Calculated properties

GGA-PBE run on Ir₃EuSi₂ (Imma) finished: shear elastic modulus = 94.8 GPa, Young's modulus of elasticity = 242 GPa
r²SCAN+rVV10 run on Pt₂NdB₂C (I4/mmm) finished: V/N = 13.2 Å³ per atom
r2SCAN meta-GGA run on FeNb₂C (P6₃/mmc) finished: magnetic moment = 0.53 μB/atom
r2SCAN meta-GGA run on AlVO4 (P3121) finished: D_calc = 2.54 g/cm^3, cohesion energy = 6.10 eV per atom
r²SCAN+U+rVV10 run on NiO₂H₂ (Cm) finished: D_calc = 4.16 g/cm^3, E_compound − E_competing phases = -18 meV per atom [experiment: NiO2H2 (theophrastite, P-3m1): density = 3.95 g/cm³ (calculated from X-ray cell)]
HSE06 hybrid DFT run on CsCuZn2Se3 (P42/mmc) finished: V/N = 25.3 Å³ per atom
GGA-PBE run on Al₃Cu₂Ni₄Mn₃ (Immm) finished: D_calc = 6.77 g/cm^3, E_compound − E_competing phases = 59 meV per atom, cohesion energy = 4.30 eV per atom, DOS at E_F = 0.52 per eV per atom
derived from G0W0 with the Bethe-Salpeter equation (from r²SCAN) run on CsPH₂ (Cmcm) finished: calculated absolute difference between the optical band gap and 3.1 eV = 0.08 eV
r2SCAN meta-GGA run on Co₃K₂Se₄ (Ibam) finished: V/N = 24.4 Å³ per atom
r²SCAN+U run on VCrO₄ (Pnma) finished: V/N = 11.5 Å³ per atom [experiment: VCrO4 (Cmcm): volume = 11.38 Å³/atom (diffraction)]
r²SCAN+U run on Mn₂Si₂O₇ (Cm) finished: V/N = 11.1 Å³ per atom
r²SCAN, harmonic run on HgLa₃N (Pm3̄m) finished: lowest zone-center optical phonon frequency from r2SCAN (imaginary modes shown as negative) = 43 cm-1, r2SCAN wavenumber of the highest optical mode at Γ excluding the non-analytical term = 292 cm-1, r2SCAN minimum phonon frequency ω_min over cell-doubling modes (< 0 if imaginary) = -45 cm-1, largest imaginary phonon frequency (r2SCAN, given as negative, 0 if none) = -45 cm-1, maximum phonon frequency (r2SCAN) = 360 cm-1
HSE06 hybrid DFT run on VNa₃O₄ (I4̄2m) finished: calculated band gap E_g = 5.60 eV
r²SCAN+rVV10 run on PdBa₂O₂Cl₂ (I4/mmm) finished: shear elastic modulus = 33 GPa, Young's modulus of elasticity = 86 GPa
r2SCAN meta-GGA run on Li4Pt5O12 (C2/c) finished: formation energy per atom = -1.13 eV per atom
r2SCAN meta-GGA run on BaPbO3 (Imma) finished: D_calc = 8.26 g/cm^3, E_compound − E_competing phases = -30 meV per atom, cohesion energy = 4.59 eV per atom [experiment: BaPbO3 (perovskite, Pm-3m): density = 8.3 g/cm³]